First-principles data

With r2SCAN+U shifted to the HSE06 gap, we obtain for YCrO4 in I41/a a n(0) of 2.20, a high-frequency dielectric constant of 4.84, an index of refraction at 589 nm of 2.31, a long-wavelength refractive-index anisotropy of 0.105, an optical anisotropy Δn (589 nm) of 0.128 and a photon energy at which the direct absorption coefficient reaches 1 μm⁻¹ of 2.61 eV. With r2SCAN shifted to the HSE06 gap + spin-orbit coupling, we obtain for Bi1 In1 S1 in Pnma a n (E ∥ a, λ = 589 nm) of 4.29, a nb(589 nm) of 3.42 and a nc(589 nm) of 3.63. Measurements on MgMoO4 (C2/m) find a refractive index of 1.82 (powder, at 589 nm, least principal value, grain immersion in white light). Calculations on wolframite-type MgMoO4 with r2SCAN shifted to the HSE06 gap yield a n(0) of 2.23, a high-frequency dielectric constant of 4.99, an index of refraction at 589 nm of 2.32, a long-wavelength refractive-index anisotropy of 0.159, an optical anisotropy Δn (589 nm) of 0.183 and an Abbe coefficient of 19. With r2SCAN+rVV10, we obtain for F1 Ga1 Te1 in Pm a V/N of 22.8 Å³ per atom. With DFT-r2SCAN, we obtain for FeAu4 in I4/mmm a Fe 3d contribution to N(EF) in states per eV per Fe atom of 0.93 and an Au 5d contribution to N(EF) in states per eV per Au atom of 0.095. Calculations on CaMnZr2N4 in Cmcm with DFT-r2SCAN yield a Ca 3d contribution to N(EF) in states per eV per Ca atom of 0.044, a Mn 3d contribution to N(EF) in states per eV per Mn atom of 0.35, a Zr 4d contribution to N(EF) in states per eV per Zr atom of 0.10 and a N 2p contribution to N(EF) in states per eV per N atom of 0.083. Calculations on Ba4 Ni1 O12 Os2 in R-3m with r2SCAN+U yield an Os–O nearest-neighbor distance of 1.84 Å, a Ni–O nearest-neighbor distance of 2.10 Å and a Ba–O nearest-neighbor distance of 2.81 Å. Calculations on Ba2 Bi1 Fe1 Se5 in Pnma with r2SCAN+rVV10 yield an E(VB) − E(VB−1) in the spin channel of the valence-band maximum of 0.00 eV. Calculations on Cl6 Cu2 K2 Mg1 in C2/m with r2SCAN+rVV10 yield a formation energy from the elements of -1.64 eV per atom. With DFT-r2SCAN, we obtain for Si2 Y3 in Immm a number of 4d electrons per yttrium atom in filled states of 2.1, a centre of gravity of the occupied Y 4d states with respect to the Fermi energy of -1.82 eV, a number of 3p electrons per silicon atom in filled states of 3.1 and a centre of gravity of the occupied Si 3p states with respect to the Fermi energy of -2.60 eV. Calculations on Au2 Ge1 Mg8 in Immm with DFT-r2SCAN yield a Mg–Au nearest-neighbor distance of 2.80 Å, a Mg–Ge nearest-neighbor distance of 2.81 Å and a shortest Mg–Mg bond length of 2.87 Å. With DFT-r2SCAN, we obtain for Os1 Si2 in C2/m a mean atoms-in-molecules (AIM) charge on Os of -1.44 e and a mean atoms-in-molecules (AIM) charge on Si of 0.72 e.